Calculated properties

matlockite-type CaClH by rev-vdW-DF2 → formation energy per atom -1.7 eV atom⁻¹ [expt.: formation enthalpy -504.2 kJ/mol (at 298 K)]